Computed values

## rhombohedral In5N3As2 (space group R3m, rhombohedral)
vdW-DF results
remark: doubtful
average DOS within approximately ±0.2 eV of the Fermi level: 0.091 states/eV per atom

## polar orthorhombic hafnium dioxide (space group Pca21, orthorhombic)
PBEsol results
cell volume per atom: 11 Å³/atom
lab value: HfO2 (P21/c): volume = 11.53 Å³/atom (diffraction)

## orthorhombic SrCuNi2F8 (space group Cmmm, orthorhombic)
HSE06 results
highest spin magnetic moment among all atomic sites: 1.804 μB

## orthorhombic PbCdSe2 (space group Amm2, orthorhombic)
rev-vdW-DF2 results
E_form: -0.4 eV/atom